At the r2SCAN meta-GGA level, O₂₅P₆Si₂Sn₃ (R3̄) shows a modulus of rigidity of 47 GPa and a modulus of elasticity of 113 GPa. At the r²SCAN+U+rVV10 level, Cl₄Cr₁₂F₂Ge₆O₂₇ (C2) shows a bulk modulus B0 of 30 GPa. According to r2SCAN meta-GGA, Cu₈P₂S₅ (Pmn2₁) has a magnetic moment of 0.00 μB per atom. According to HSE06 hybrid DFT, ordered Ga₀.₈Al₀.₂N (I4̄m2) has a theoretical direct gap Eg^dir of 3.21 eV and a theoretical SOC-corrected band gap of 3.20 eV. When Ga0.8Al0.2N (alloy, P63mc) is measured, the optical gap is 3.88 eV (film, n-type, on sapphire, from transmission cut-off near 320 nm, nominal composition, optical transmission). When Ga0.8Al0.2N (alloy, wurtzite, P63mc) is measured, the band gap is 3.88 eV (film, 295 K, optical transmission).